Calculated properties

| Compound | Space group | Case | expt. | Method | Remark | Result |
|---|---|---|---|---|---|---|
| CoFe | R-3m | - | CoFe (Pm-3m): volume 11.66 Å³/atom (diffraction) | rSCAN | doubtful: it relaxed to a cell whose proportions differ from the given one's by over 8% | volume 11.5 Å³/atom |
| MgCdZnO3 | P3m1 | +1% biaxial strain in the (0001) plane, other dimensions held | - | DFT-r2SCAN | - | energy relative to the unstrained cell 2.085 meV/atom; mean in-plane stress, positive in tension 2.475 GPa |
| WTiSi2 | Pmc2_1 | - | - | DFT-r2SCAN | - | volume 14.3 Å³/atom |
| Na3HI2 | P4/mmm | - | - | PBE+D3(BJ) | without LO-TO splitting | highest zone-center phonon frequency 910 cm-1 |